Pt2AgCu4 (R3m), (11-20) surface, 6.7 Å film | r²SCAN+D3(BJ) | surface energy γ 2.2 J m-2
BaGaSnH (P3m1), Sb on the Sn site, 1 in 9 | r²SCAN | unit-cell edge length a 4.587 Å | unit cell dimension c 5.338 Å | average distance from the dopant site to its 3 nearest neighbors 2.778 Å | volume change per atom 0.310 %
PdNi4 (C2/m) | GGA-PBEsol | cell volume per atom 11 Å3/atom
Co3Pt2Al, film with its surfaces parallel to the (110) planes, about 8 Å thick ({110} on the underlying tetragonal axes), with Mn for the outermost Al | GGA-PBEsol | work function Φ 5.1 eV
RuCu3Zn4 (P4/mmm), Ag substituting for Zn, 1 in 16 | PET-OMat-S (machine-learned potential) | substitution energy E_sub 0.7 eV
Ca2LaRuO6 (R-3), Ir substituting for Ru, 1 in 4 | B1WC | calculated energy gap between occupied and unoccupied states 0.000 eV | total spin magnetic moment of the cell 11 μB | max. atomic spin moment m_s 2.108 μB
β-MoTe2 | PET-MAD-S 1.6 (machine-learned potential) (remark: doubtful: it includes the strain energy of another functional's geometry) | ΔH_f -0.3 eV/atom [expt.: formation enthalpy = -84 kJ/mol (powder, 298.15 K, quoted from O'Hare and Hope)]
In8Al, film with its surfaces parallel to the (100) planes, about 10 Å thick, with Ga for the outermost In | HSE | DOS near E_F (about ±0.2 eV) 0.394 states/eV per atom
PtAu2Zn (P4mm), Al substituting for Zn, 1 in 8 | HSE | DOS near E_F (about ±0.4 eV) 0.251 states/eV per atom
Ca8PN4 (F-43m), C on the N site, 25% C | GGA-PBEsol (remark: doubtful: the average over energy may be far from the value at the Fermi level itself, and can even change the other way) | DOS near E_F (about ±0.4 eV) 0.575 states/eV per atom
PdAg8 (I4/mmm), (110) surface, 12.1 Å film | HSE | DOS near E_F (about ±0.2 eV) 0.199 states/eV per atom
CuGaSn (R-3m), (10-11) surface, 11.0 Å film | HISS | work function Φ 4.5 eV
Ni4Zn (I4/m), (110) surface, 11.8 Å film | optPBE-vdW | DOS near E_F (about ±0.2 eV) 1.403 states/eV per atom | electron spin polarization in an energy window around E_F -60.57 % | max. atomic spin moment m_s 0.519 μB
BaZn2Bi2 (I4/mmm), (100) surface, 10.0 Å film | SOGGA (remark: doubtful: it includes the strain energy of another functional's geometry) | surface energy γ 0.5 J m-2
AuAl (P4/nmm), (001) surface, 10.5 Å film | rMS-RPBEl (remark: doubtful) | work function Φ 4.1 eV
Hf2Co12P7 (P-6), neutral P vacancy (site 1 of 3), 42-atom cell, from the pure elements | MACE-MPA-0 (machine-learned potential) | E_form 2.9 eV
Cs2Se2O5 (P1), neutral O-site vacancy (site 4 of 5), 27-atom cell | AM05 | calculated widest band gap in the vicinity of the Fermi level 2.017 eV | calculated energy gap between occupied and unoccupied states 2.017 eV
Cd4FeOTeSe3 (P1) | SevenNet-l3i5 (machine-learned potential) | bulk modulus B 46 GPa
Ga2Al (P4/mmm), neutral Ga-site vacancy, 54-atom cell | PBEsol+D3(BJ) | DOS near E_F (about ±0.4 eV) 0.400 states/eV per atom
Pd6Pt2Zn3Cd (I4mm) | LDA | calculated band gap 0.0 eV
TiTaMo2 (P4mm) | GGA-PBEsol | DOS near E_F (about ±0.4 eV) 0.999 states/eV per atom
Li2UBr6 (C2/m) | GGA-PBEsol | unit-cell edge length a 6.949 Å | unit-cell parameter b 11.68 Å | unit cell dimension c 6.845 Å | mass per unit volume 4.681 g/cc | average nearest-neighbor distance ⟨d_NN⟩ 2.682 Å | β (conventional cell) 110.9 °
MoIr8, film with its surfaces parallel to the (100) planes, about 8 Å thick ({110} on the underlying cubic axes), with Pd for the outermost Ir | r²SCAN (remark: doubtful) | DOS near E_F (about ±0.2 eV) 1.185 states/eV per atom
Zr2Zn3 (P4/mbm), neutral Zn vacancy (4-fold site), 30-atom cell, Zr-rich | HSE (remark: doubtful: it includes the strain energy of another functional's geometry) | E_form 1.9 eV